First-principles data

formula  space group  case  theory  remark  result  observed
AgCd2InS4  I-42m  Al substituting for In, 1 in 5  HSE06  -  calculated widest band gap in the vicinity of the Fermi level 1.870 eV; calculated HOMO-LUMO gap 1.870 eV  -
silicon monoarsenide  -  neutral As on the Si site (site 2 of 3) in a sheet, 36-atom cell  HSE06  -  calculated widest band gap in the vicinity of the Fermi level 1.694 eV; calculated HOMO-LUMO gap 0.000 eV  -
CuInSiSe4  I-4  neutral In on the Cu site, 35-atom cell  HISS+SOC  -  calculated widest band gap in the vicinity of the Fermi level 1.382 eV; calculated HOMO-LUMO gap 1.282 eV  -
Ba2CoSi2O7  P-421m  Ni substituting for Co, 1 in 4  HSE06  doubtful: the run may have ended in a false, metastable or unconverged electronic or spin state  calculated widest band gap in the vicinity of the Fermi level 3.110 eV; calculated HOMO-LUMO gap 3.110 eV; total spin moment per cell 9 Bohr magnetons  -
Ba4Hf3S10  I4/mmm  In incorporated on the Hf sublattice (site 2 of 2), 1 in 6  PBEsol  -  calculated widest band gap in the vicinity of the Fermi level 0.475 eV; calculated HOMO-LUMO gap 0.000 eV  -
CaWO4  I41/a  Sc substituting for Ca, 1 in 8  r2SCAN  -  calculated widest band gap in the vicinity of the Fermi level 3.943 eV; calculated HOMO-LUMO gap 0.000 eV  -
BaOsTeO6  P312  neutral O vacancy, 27-atom cell  HSE06  doubtful  calculated widest band gap in the vicinity of the Fermi level 0.847 eV  -
Cd4ZnTe5  Cm  -  DD-PBE0  -  calculated widest band gap in the vicinity of the Fermi level 1.536 eV; calculated HOMO-LUMO gap 1.536 eV  Cd0.8Zn0.2Te (alloy, F-43m): optical gap 1.57 eV (300 K, transmission cut-on energy, optical transmission)
Mg2Cd2Se3Te  Cm  Tl incorporated on the Cd sublattice (next to 4 Se), 1 in 8  DD-RSH-CAM  doubtful: a hybrid seldom loses a moment, so this one has probably kept a false state from its start  calculated widest band gap in the vicinity of the Fermi level 1.490 eV; calculated HOMO-LUMO gap 0.000 eV; total spin moment per cell 0.000 Bohr magnetons; maximum site-projected spin moment 0.000 Bohr magnetons  -
Pb3SSeTe  P3m1  -  HSE06  -  calculated widest band gap in the vicinity of the Fermi level 0.959 eV; calculated HOMO-LUMO gap 0.959 eV  -
CdGa5Al5O16  Cm  Sn incorporated on the Ga sublattice (site 3 of 4), 1 in 5  BEEF-vdW  -  calculated widest band gap in the vicinity of the Fermi level 2.036 eV; calculated HOMO-LUMO gap 0.000 eV  -
breyite (monocalcium silicate)  -  In incorporated on the Ca sublattice (site 3 of 3), 1 in 6  DSH  doubtful  calculated widest band gap in the vicinity of the Fermi level 3.079 eV  -
CsH2N  P1  -  PBEsol  -  calculated widest band gap in the vicinity of the Fermi level 1.788 eV; calculated HOMO-LUMO gap 1.788 eV  -
MgCd3SeTe3  R3m  neutral Cd self-interstitial, 32-atom cell  DD-r²SCANH  doubtful  calculated widest band gap in the vicinity of the Fermi level 0.581 eV  -
In3Ga5Sb8  Pmm2  As incorporated on the Sb sublattice (site 2 of 6), 1 in 16  HSE06  -  calculated widest band gap in the vicinity of the Fermi level 0.391 eV; calculated HOMO-LUMO gap 0.391 eV  -
ZnIn2Se4  P-42m  -  LDA  -  calculated widest band gap in the vicinity of the Fermi level 0.721 eV; calculated HOMO-LUMO gap 0.721 eV  ZnIn2Se4 (phase not stated): band gap 1.82 eV (single crystal, photoelectric measurements)
chalcopyrite ZnSnAs2  I-42d  Be substituting for Zn, 1 in 8  HSE06  -  calculated widest band gap in the vicinity of the Fermi level 0.838 eV; calculated HOMO-LUMO gap 0.838 eV  undoped ZnSnAs2 (I-42d): band gap 0.65 eV
Tl4ZrTe4  C2/m  neutral Tl vacancy (5-fold site), 27-atom cell  OFR2  -  calculated widest band gap in the vicinity of the Fermi level 0.604 eV; calculated HOMO-LUMO gap 0.000 eV  -
orthorhombic silicon(IV) sulfide  -  Te incorporated on the Si sublattice, 1 in 16  vdW-DF2  -  calculated widest band gap in the vicinity of the Fermi level 2.142 eV; calculated HOMO-LUMO gap 2.142 eV  -
Ba2SiSe5  Cm  neutral Se on the Si site, 32-atom cell  HSE06  doubtful: the cell, or its vacuum, may be too small for this result  calculated widest band gap in the vicinity of the Fermi level 0.233 eV; calculated HOMO-LUMO gap 0.233 eV  -
In5Al3P8  Cm  Ge substituting for P (site 1 of 8), 1 in 16  r²SCAN+D3(BJ)  doubtful: the moment doesn't fit the electron count, so bands are partly filled on this k-mesh  calculated widest band gap in the vicinity of the Fermi level 0.968 eV; calculated HOMO-LUMO gap 0.000 eV  -
GeAl2O4  Ama2  -  r2SCAN  -  calculated widest band gap in the vicinity of the Fermi level 4.591 eV; calculated HOMO-LUMO gap 4.591 eV  -
CdSnSiO5  C2/c  -  PBEsol  -  calculated widest band gap in the vicinity of the Fermi level 2.341 eV; calculated HOMO-LUMO gap 2.341 eV  -
Ba2SiSe4  Ama2  B substituting for Si, 1 in 4  HSE06  -  calculated widest band gap in the vicinity of the Fermi level 2.568 eV; calculated HOMO-LUMO gap 0.465 eV; total spin moment per cell 1 Bohr magnetons; maximum site-projected spin moment 0.222 Bohr magnetons  -
In2Ga2SSe3  P3m1  neutral Se vacancy (site 5 of 6), 48-atom cell  HISS  -  calculated widest band gap in the vicinity of the Fermi level 1.172 eV; calculated HOMO-LUMO gap 1.172 eV  -
scheelite-type yttrium vanadate  I4_1/a  -  v2-sregTM  -  calculated widest band gap in the vicinity of the Fermi level 2.982 eV; calculated HOMO-LUMO gap 2.982 eV  YVO4 (I41/amd): optical gap 4.0 eV (absorption edge, approximate)
AgAlSiSe4  I-4  Hg incorporated on the Ag sublattice, 1 in 5  AM05  -  calculated widest band gap in the vicinity of the Fermi level 1.079 eV; calculated HOMO-LUMO gap 0.000 eV  -
CuAsO4  I-4  Ag incorporated on the Cu sublattice, 1 in 4  HLE16  -  calculated widest band gap in the vicinity of the Fermi level 3.455 eV; calculated HOMO-LUMO gap 0.502 eV  -
Cd2Zn5S6Te  R3m  neutral H interstitial defect, 42-atom cell  HSE06  doubtful: the run may have ended in a false, metastable or unconverged electronic or spin state  calculated widest band gap in the vicinity of the Fermi level 0.404 eV  -
rock-salt cadmium monosulfide  Fm-3m  Sc incorporated on the Cd sublattice, 1 in 16  HSE06  -  calculated widest band gap in the vicinity of the Fermi level 1.224 eV; calculated HOMO-LUMO gap 0.000 eV  undoped CdS (P63mc): band gap 2.5 eV
Ba3SrTa2O9  P-3m1  Y incorporated on the Ta sublattice, 1 in 4  HSE06  -  calculated widest band gap in the vicinity of the Fermi level 2.486 eV; calculated HOMO-LUMO gap 1.742 eV; total spin moment per cell 2 Bohr magnetons; maximum site-projected spin moment 0.657 Bohr magnetons  -
CaMn2NAs  Cmcm  -  PBE0  -  calculated widest band gap in the vicinity of the Fermi level 2.131 eV; calculated HOMO-LUMO gap 2.131 eV; maximum site-projected spin moment 3.616 Bohr magnetons  -